GeBi2Te4 (R-3m), Be atom occupying a Bi lattice site, 1-in-8 replacement by HSE -> theoretical maximum gap around the Fermi energy 1.015 eV, theoretical highest occupied to lowest unoccupied eigenvalue gap 0.000 eV; vs lab value: undoped GeBi2Te4 (R-3m): band gap 0.18 eV
Al2CaO4 (P21/m), Bi atom occupying a Ca lattice site, 1-in-4 replacement by GW (G0W0@r²SCAN) (remark: doubtful) -> theoretical maximum gap around the Fermi energy 2.756 eV
EuCl2 (Pnma), neutral Li interstitial, 24-atom cell by r²SCAN -> theoretical maximum gap around the Fermi energy 0.581 eV, theoretical highest occupied to lowest unoccupied eigenvalue gap 0.318 eV
AgSr2LiO4 (P4/mmm) by GGA-PBEsol -> theoretical maximum gap around the Fermi energy 0.807 eV, theoretical highest occupied to lowest unoccupied eigenvalue gap 0.807 eV
chalcopyrite-type SnZnP2, Ni atom occupying a Sn lattice site, 1-in-10 replacement by HSE06+SOC -> theoretical maximum gap around the Fermi energy 0.522 eV, total magnetic moment per cell 2.004 Bohr magnetons, largest local spin magnetic moment μ_spin 1.032 Bohr magnetons, max. abs. orbital moment on a single atom 0.144 Bohr magnetons; vs lab value: undoped SnZnP2 (I-42d): band gap 1.66 eV (298 K, direct)
In3Sc2Y3N8 (Cm), neutral N vacancy (site 8 of 8), supercell size: 32 atoms by HSE -> theoretical maximum gap around the Fermi energy 1.051 eV, theoretical highest occupied to lowest unoccupied eigenvalue gap 0.000 eV
Cd2MgTe3 (P3m1), Se atom occupying a Te lattice site (site 3 of 6), 1-in-18 replacement by HSE -> theoretical maximum gap around the Fermi energy 1.847 eV, theoretical highest occupied to lowest unoccupied eigenvalue gap 1.847 eV
TaBiBa2O6 (R-3), Cr atom occupying a Bi lattice site, 1-in-4 replacement by r²SCAN -> theoretical maximum gap around the Fermi energy 1.313 eV, theoretical highest occupied to lowest unoccupied eigenvalue gap 1.313 eV; vs lab value: TaBiBa2O6 (R-3): band gap 3.2 eV (film, 40 nm, optical absorption)
Ga5In3Te4Se4 (Pm), I atom occupying a Se lattice site (site 4 of 4), 1-in-8 replacement by optB88-vdW -> theoretical maximum gap around the Fermi energy 0.434 eV, theoretical highest occupied to lowest unoccupied eigenvalue gap 0.000 eV
CrScNa2Se4 (P2/m), Co atom occupying a Cr lattice site, 1-in-4 replacement by GAM (remark: doubtful: the run may have ended in a false, metastable or unconverged electronic or spin state) -> theoretical maximum gap around the Fermi energy 0.273 eV
Cd2ZnS2Se (Cm), Au substituting for Zn, 1 in 5 by GGA-PBEsol (remark: doubtful: it relaxed to a cell whose proportions differ from the given one's by over 8%) -> theoretical maximum gap around the Fermi energy 0.663 eV, theoretical highest occupied to lowest unoccupied eigenvalue gap 0.000 eV
ilmenite-type MgGeO3 (R-3), Ru atom occupying a Ge lattice site, doped with 25% ruthenium by r²SCAN+SOC (remark: doubtful) -> theoretical maximum gap around the Fermi energy 1.675 eV; vs lab value: undoped MgGeO3 (Pbca): optical gap 5.68 eV (polycrystal, 295 K, diffuse reflectance)
CsCuZnSe2 (Cmme), S substituting for Se, 25% S by evGW@r²SCAN -> theoretical maximum gap around the Fermi energy 3.553 eV, theoretical highest occupied to lowest unoccupied eigenvalue gap 3.553 eV
LiRbSiF6 (P312) by GGA-PBEsol -> theoretical maximum gap around the Fermi energy 7.199 eV, theoretical highest occupied to lowest unoccupied eigenvalue gap 7.199 eV
NbLaCa2O6 (R3) by TASK -> theoretical maximum gap around the Fermi energy 4.838 eV, theoretical highest occupied to lowest unoccupied eigenvalue gap 4.838 eV
AlScN2 (Pm), P atom occupying a N lattice site (site 3 of 6), 1-in-12 replacement by HSE -> theoretical maximum gap around the Fermi energy 1.252 eV, theoretical highest occupied to lowest unoccupied eigenvalue gap 1.252 eV